{"formula": "C", "sg": "Fd-3m", "case": "(111) surface, 4.1 Å film, hydrogen-capped", "xc": "PBE0@PBE", "E_vac − E_VBM [eV]": 5.1}
{"formula": "ZrMoN2", "sg": "P-6m2, #187", "case": "(11-20) surface, thickness t = 5.9 Å", "xc": "DFT-PBE", "E_vac − EF [eV]": 3.7}
{"formula": "ordered GeS0.5Se0.5", "sg": "Pmn21, #31", "case": "neutral S antisite on the Se site (S_Se), simulation box of 32 atoms", "xc": "HSE06@PBE", "calculated widest band gap in the vicinity of the Fermi level [eV]": 1.376, "calculated energy gap between occupied and unoccupied states [eV]": 1.376, "lab value": "undoped GeS0.5Se0.5 (alloy, Pnma): band gap = 1.28 eV (optical absorption)"}
{"formula": "CsCl-type MgPd", "sg": "Pm-3m", "case": "(110) surface, 11.3 Å film", "xc": "DFT-PBEsol", "surface energy γ [J m-2]": 1.4}
{"formula": "wurtzite aluminium nitride", "case": "(10-10) surface, thickness t = 8.1 Å", "xc": "DFT-r2SCAN", "CBM depth below vacuum [eV]": 2.8, "lab value": "AlN (P63mc): electron affinity = 1.9 eV"}
{"formula": "AgCu3Ni2Sn2", "sg": "Pm, #6", "case": "neutral Ag antisite on the Sn site (Ag_Sn) (site 1 of 2), 32-atom supercell, referenced to the pure elements", "xc": "DFT-PBEsol", "formation energy E_f [eV]": 0.6}
{"formula": "TiMoCo", "sg": "Ima2", "case": "(010) surface, 5.8 Å film", "xc": "DFT-PBEsol", "surface energy γ [J m-2]": 2.9}
{"formula": "diamond cubic elemental silicon", "sg": "Fd-3m, #227", "case": "neutral Li interstitial (Li_i), simulation box of 32 atoms", "xc": "DFT-PBEsol", "maximum host-atom displacement [angstrom]": 0.087}
{"formula": "Ba3Al3SiGe2", "sg": "R32, #155", "xc": "revPBE+D3(BJ)", "D(E) averaged from about 0.4 eV below to about 0.4 eV above EF [states/eV per atom]": 0.522}
{"formula": "TaNbWC3", "sg": "I4mm, #107", "case": "(110) surface, thickness t = 8.8 Å", "xc": "PET-MAD-S 1.6 (machine-learned potential)", "surface energy γ [J m-2]": 1.2}
{"formula": "SnSi3Ge4", "sg": "Amm2", "case": "Al substituting for Sn, under -2% of biaxial strain in the (001) plane, 1 in 4", "xc": "DFT-PBE", "lattice parameter along the a axis [angstrom]": 3.979, "b lattice parameter [angstrom]": 7.976, "c-axis length [angstrom]": 11.65, "mean dopant–neighbour distance over the 4 closest atoms [angstrom]": 2.449, "relative change in mean atomic volume [%]": -0.517}
{"formula": "FeCoNi2", "sg": "P4mm, #99", "xc": "DFT-PBEsol", "calculated energy band gap [eV]": 0.0}